1. B1 Mn6 Si2 (P-62m), FM state: SCAN formation energy from the elements -0.3 eV/atom
2. Y2Mo2O7 pyrochlore, at p = 10 GPa: TM net spin moment 0.4 μB per atom
3. O4 Pb3 (Pbam), (001) biaxial strain, ε = -1%: DFT-HSE06 volume per atom 17 Å3/atom; vs expt.: unstrained O4 Pb3 (P42/mbc): volume 18.20 Å³/atom (293 K, diffraction)
4. NiAg3Cu4 (P2/m): DFT-r2SCAN formation energy from the elements 0.2 eV/atom
5. Co1 Fe5 Pt6 (Immm): DFT-PBEsol a-axis lattice constant 3.790 angstrom, lattice constant b 7.425 angstrom, unit-cell parameter c 11.39 angstrom, theoretical density 15.63 g/cc, mean nearest-neighbour distance 2.645 angstrom
6. Pt2 S4 Se2 Sn1 (P3m1): MS2 median of the energy distribution of optical transitions 3.207 eV
7. CuMoO4-III: mBEEF net spin moment 0.2 μB per atom
8. Fe2Pt5Ni3 (C2/m), +2% uniaxial strain along [010]: EAM (force field) strain energy 1.154 meV atom⁻¹, σ (uniaxial, tension positive) 1.438 GPa
9. Cs2 I1 N3 (P4/mbm), using the Cs2N3Br cell parameters: DFT-r2SCAN bulk modulus B 24 GPa
10. GeSnSTe (P4/mmm), at 4 GPa: SCAN calculated band gap Eg 0.0 eV
11. Ag3 Al6 Cu1 (P3m1): DFT-r2SCAN density of electronic states g(E) within roughly 0.2 eV on either side of the Fermi level 0.257 states/eV per atom
12. C14H12N2O4 (P-1), +1.6% biaxial strain in the (001) plane: HSE06+D3 distance from O to its farthest first-shell neighbor 1.225 angstrom, strain component in the direction normal to (001) -2.334 %
13. Ag3 As2 Rb3 (R-3m): PBE0@PBE calculated band gap Eg 2.6 eV
14. Cd1 S1 Sn1 Te1 (R3m), using the PbSnSTe cell parameters: DFT-HSE06 calculated smallest valence-to-conduction band gap at the same k-point 0.675 eV
15. Ir1 Ni1 Si1 (P4/nmm): PET-OMat-S (machine-learned potential) volume per atom 13 Å3/atom
16. Ga1 In1 O3 (R3m): MACE-MPA-0 (machine-learned potential) (remark: doubtful: it relaxed to a cell whose proportions differ from the given one's by over 8%) volume per atom 13 Å3/atom; vs expt.: Ga1 In1 O3 (P63/mmc): volume 11.42 Å³/atom (diffraction)